First-principles data

Task: estimate the the study of a defect (r²SCAN, against HSE06's band edges) result for interstitial Cl in TbCuW2O8 [P-1].
Answer: E_f(defect) at EF = (EV + EC)/2 for the most favorable chemical potentials 3.03 eV and interstitial E_f at EF = Eg/2 (elemental chemical potential) 1.83 eV

Q: What does DFT (r2SCAN) give for H in an interstitial position in Th2Dy [P-3m1] (remark: 4f moments left out)?
A: The interstitial hydrogen binding energy is 0.84 eV, the excess volume of the cell with one added H atom over the pristine cell is 7.4 Å^3 and the net spin moment change of the simulation cell after inserting one hydrogen atom is 0.00 μB.

Task: estimate the DFT (r2SCAN) result for Al in an interstitial position in BiLuO2 [R-3m].
Answer: interstitial aluminum binding energy -0.84 eV, voltage for inserting one aluminum atom -0.28 V, excess volume of the cell with one added Al atom over the pristine cell 22.1 Å^3 and net spin moment change of the simulation cell after inserting one aluminum atom 0.00 μB

Task: estimate the DFT (r2SCAN) result for rock-salt ZnS [Fm-3m].
Answer: mean atomic volume 16 Å3/atom
In experiments on ZnS (4-layer polytype, P63mc), the volume is 19.81 Å³/atom (diffraction).

Q: What does hybrid DFT (HSE06) give for CuYSrTe3 [Cmcm]?
A: The calculated VBM–CBM gap is 1.2 eV.

Task: estimate the DFT (r2SCAN) result for Ni5Mn2Ge(001) [P4/mmm].
Answer: work function φ 4.1 eV

Task: estimate the DFT (r2SCAN) result for Fe4Mn4CaBa7O24 [R3m].
Answer: ρ_calc 6.36 g cm⁻³, ΔE vs. competing phases 106 meV per atom, cohesion energy 5.24 eV/atom and density of states at the Fermi energy 0.09 per eV per atom

Task: estimate the an optimally tuned hybrid (PBE-based) result for CuBiO2 [P2_1/m].
Answer: tuned fraction of short-range exact exchange 24.1 % and Wannier spread Ω of the orbital used for tuning 1.27 Å²

Q: What does DFT (r2SCAN) give for MnPt15Se16 [Fmm2]?
A: The enthalpy of formation is -0.4 eV/atom.

Task: estimate the DFT (r2SCAN) result for Hf2S [P63/mmc].
Answer: mean atomic volume 19 Å3/atom

Q: What does r²SCANh give for InAsTe3 [P2_1/m]?
A: The enthalpy of formation is -0.2 eV/atom.

Q: What does DFT (r2SCAN) give for MnSeO3 [Pnma]?
A: The mean atomic volume is 12 Å3/atom.
As measured, it has a volume of 12.33 Å³/atom (diffraction).

Task: estimate the DFT (r2SCAN) result for ZnHf2(100) [I4/mmm].
Answer: E_surf 2.1 J/m²

Q: What does DFT (r2SCAN) give for the (0001) surface of TlInS2-III [P63/mmc] (remark: may be polar)?
A: The E_surf is 0.6 J/m².

Task: estimate the r²SCAN+rVV10 result for KSrDyWO6 [F-43m].
Answer: ρ_calc 6.72 g cm⁻³ and ΔE vs. competing phases 17 meV per atom

Task: estimate the DFT (r2SCAN) result for the (201) surface of CaLa8Sc7O24 [P-1].
Answer: work function φ 5.8 eV

Q: What does DFT (r2SCAN) give for Sc3Ga5O12 [Cm]?
A: The compression modulus is 164 GPa.

Q: What does DFT (r2SCAN) give for AgLa2N(010) [Cmcm]?
A: The work function φ is 3.3 eV.

Task: estimate the a search for surface states (r²SCAN) result for barite-type PbSO4 (remark: may differ on a face or cut of like energy).
Answer: calculated Eg(surface, semilocal) 4.69 eV

Task: estimate the r²SCANh result for CsCdAuS2 [Cmme].
Answer: calculated direct gap Eg^dir 3.50 eV, ρ_calc 5.85 g cm⁻³ and ΔE vs. competing phases -12 meV per atom

Task: estimate the r²SCAN+U result for Mn3Zn2O8 [P4_332].
Answer: mean atomic volume 11 Å3/atom

Q: What does DFT (r2SCAN) give for interstitial O in orthorhombic Fe3B [Pnma]?
A: The interstitial oxygen binding energy is 0.36 eV, the excess volume of the cell with one added O atom over the pristine cell is 9.2 Å^3 and the net spin moment change of the simulation cell after inserting one oxygen atom is 1.3 μB.

Task: estimate the DFT (r2SCAN) result for Pt4Ni3W2(310) [C2/m] (remark: on (310), with the saddle 0.90 eV below the gas).
Answer: energy barrier for dissociating gaseous H2S on the surface (r²SCAN) 0.00 eV

Task: estimate the DFT (r2SCAN) result for Ni5CoY2 [R3m] (remark: the magnetic order is undecided).
Answer: maximum magnetic moment on an individual atom 1.75 μB, volume magnetization μ0M 0.24 T, Fermi-level spin polarization magnitude 46 % and energy gain of the FM state over the most stable alternative spin configuration 3 meV per magnetic atom